- Ge₅Si₉ (space group R3m), +0.5% biaxial strain in the (10-10) plane: GFN1-xTB (tight binding) (remark: doubtful: the gap is so narrow that the bands may be inverted) conduction-band effective mass 0.34 m₀
- In₄P₂NSb (space group Cm): r2SCAN heat of formation -0.14 eV atom⁻¹
- CoNi₂Cu (space group C2/m), +2% biaxial strain in the (001) plane: PBE DOS near EF (about ±0.2 eV) 1.061 states/eV per atom, average electron speed at the Fermi level 2.630 10⁵ m/s, spin polarization near EF -66.91 %, maximum site-projected spin moment 1.714 Bohr magnetons
- Hf2TiN3 (space group P-3m1), -3% biaxial strain in the (0001) plane: PBEsol V/N 10.4 Å^3/atom
- Li₃Ag (space group I4/mmm): PBEsol (remark: doubtful) average electron speed at the Fermi level 7.651 10⁵ m/s
- Sn2SeTe (space group P21/m), on the lattice of Ge2SeTe: r2SCAN+rVV10 ⟨dNN⟩ 2.800 Å, mean distance d_avg of the 3 nearest atoms from the Sn site 2.826 Å
- ZrSSe, sheet: PBE VBM depth below vacuum 6.62 eV
- CoTe (space group P63/mmc), on the lattice of CrTe: WC DOS near EF (about ±0.2 eV) 1.515 states/eV per atom, average electron speed at the Fermi level 2.230 10⁵ m/s, spin polarization near EF -42.61 %, maximum site-projected spin moment 1.598 Bohr magnetons
- K2NiF4-type Ca₂SiO₄: MACE-MPA-0 (machine-learned potential) V/N 10.9 Å^3/atom; vs observed: Ca2SiO4 (P21/c): volume 12.24 Å³/atom (diffraction)
- CoAg (space group P-6m2), -3.6% uniaxial strain along [1-100]: WC net spin moment 0.86 μB per atom
- CdMgSSe (space group P3m1): RPBE+U lowest zone-center optical phonon frequency (negative if imaginary) 59.81 cm-1
- P-Cu₂WS₄: PBE0 computed direct band gap 3.316 eV
- ordered W₀.₅Mo₀.₅S₁.₅Se₀.₅ (space group P3m1), -3% uniaxial strain along [0001]: PBE+D3(BJ) strain energy per atom 4.315 meV atom⁻¹, uniaxial stress σ (positive in tension) -2.599 GPa
- KTlCl2 (space group P-3m1): PBEsol V/N 31.2 Å^3/atom
- ordered PdGe₀.₅Si₀.₅ (space group P4mm): r2SCAN average electron speed at the Fermi level 7.933 10⁵ m/s
- Sr₂TiRuO₆ (space group P4/mbm): PBE (remark: doubtful) spin polarization near EF -24.52 %, maximum site-projected spin moment 1.232 Bohr magnetons
- KLaRu2O6 (space group P4/mmm): SevenNet-0 (machine-learned potential) V/N 12.6 Å^3/atom
- Si (space group P6₃/mmc): PBE DOS near EF (about ±0.2 eV) 0.403 states/eV per atom
- KTi₂TaO₆ (space group P4mm), at 10 GPa: HSE03 (remark: not the ground state) computed energy gap 0.00 eV
- NaLaTi₂O₆ (space group I-42m), +2.4% biaxial strain in the (001) plane, other dimensions held: HSE06 computed energy gap 3.38 eV
- cotunnite-type SrH₂: PBEsol heat of formation -0.59 eV atom⁻¹; vs observed: formation enthalpy -180 kJ/mol (orthorhombic)
- Al3SbAs2 (space group P3m1), -4.5% biaxial strain in the (0001) plane, other dimensions held: PBE ⟨dNN⟩ 2.456 Å, shortest center-to-vertex distance in the As coordination polyhedron 2.434 Å, maximum first-shell bond length around arsenic 2.443 Å
- InAlO3 (space group R3m), -0.75% biaxial strain in the (10-10) plane: PBEsol strain energy per atom 1.190 meV atom⁻¹, mean in-plane normal stress in the tension-positive convention -2.295 GPa
- rock-salt NaF (space group Fm-3m): PBE+D3(BJ) computed direct band gap 6.337 eV; vs observed: band gap 11.5 eV (approximate)